r2SCAN gives Ca2Ga3 (Cmcm) a V/N of 24.2 Å3/atom.
r2SCAN predicts that Ti3InN (P4/mmm) (no spin) has a V/N of 14.6 Å3/atom.
r2SCAN+rVV10 gives CdGeIn2N4 (I-42m) a V/N of 14.2 Å3/atom.
r2SCAN+rVV10 gives Hg4S2SeTe (I-42m) a V/N of 28.6 Å3/atom.
r2SCAN gives La4Co3O9 (Pnma) a V/N of 13.6 Å3/atom.
r2SCAN+rVV10 predicts that pyrite-type zinc diselenide (Pa-3) has a V/N of 20.6 Å3/atom.
r2SCAN predicts that Ta3Te2 (I4/mmm) has a V/N of 23.1 Å3/atom.
r2SCAN+rVV10 predicts that CaIr2P2 (P3221) has a V/N of 17.7 Å3/atom. When it is measured, the volume is 17.74 Å³/atom (diffraction).
r2SCAN predicts that B7Ga24N32Pd (P1) has a V/N of 10.3 Å3/atom.
r2SCAN predicts that CF-type calcium monoaluminate has a V/N of 9.4 Å3/atom. When CaAl2O4 (P21/c) is measured, the volume is 12.73 Å³/atom (diffraction).
r2SCAN predicts that Ge16Hf15Pb (Cm) has a V/N of 18.6 Å3/atom.
r2SCAN gives Al4As2O9 (Pbam) a V/N of 11.3 Å3/atom.
r2SCAN+rVV10 predicts that Bi4O4Se3 (Amm2) has a V/N of 19.5 Å3/atom.
HSE06+D3 predicts that MgTe3Zn2 (Cc) has a V/N of 29.0 Å3/atom.
r2SCAN gives O15Sr5Ta4 (P-3m1) a V/N of 13.3 Å3/atom.
r2SCAN predicts that GaHfRh2 (I4/mmm) has a V/N of 15.3 Å3/atom.
r2SCAN+rVV10 gives CdMg3S4 (R-3m) a V/N of 18.1 Å3/atom.
r2SCAN+D4 gives Pt3Se4 (R-3m) a V/N of 20.1 Å3/atom.
r2SCAN+rVV10 predicts that weberite-type O7TaY3 (C2221) has a V/N of 13.2 Å3/atom. Experimentally, it has a volume of 13.17 Å³/atom (diffraction).
HSE06 predicts that Ge2O6Si (P42/mnm) has a V/N of 8.7 Å3/atom.
r2SCAN+rVV10 gives Mg9Si5 (P63/m) a V/N of 19.3 Å3/atom.
r2SCAN gives Ga2Mn4Ru3 (P-1) a V/N of 13.8 Å3/atom.
r2SCAN+rVV10 predicts that barium tritelluride (BaTe3) (P-421m) has a V/N of 35.2 Å3/atom.
r2SCAN predicts that LaNi2Si (Cmcm) has a V/N of 17.2 Å3/atom. When LaNi2Si (R-3m) is measured, the volume is 17.63 Å³/atom (293 K, diffraction).
r2SCAN predicts that Ga2Hf3Ta (Fmm2) has a V/N of 18.7 Å3/atom.
r2SCAN+rVV10 gives As16Cd4CoIn7Sn4 (I-4) a V/N of 27.4 Å3/atom.
r2SCAN predicts that In23OsSc8 (P4/mmm) has a V/N of 22.0 Å3/atom.
r2SCAN gives Gd2Ni3 (Cmce) a V/N of 17.5 Å3/atom.
r2SCAN predicts that Heusler Co2MnSn has a V/N of 13.2 Å3/atom. Experiment gives it a volume of 13.57 Å³/atom (diffraction).
r2SCAN predicts that TiFeCo4Si2 (P4/mmm) has a V/N of 11.3 Å3/atom.
PBEsol gives AlAs3Sr3 (Cmce) a V/N of 28.0 Å3/atom. Experimentally, it has a volume of 28.48 Å³/atom (200 K, diffraction).
HSEsol gives MgSe2Zn (Pmn21) a V/N of 24.1 Å3/atom.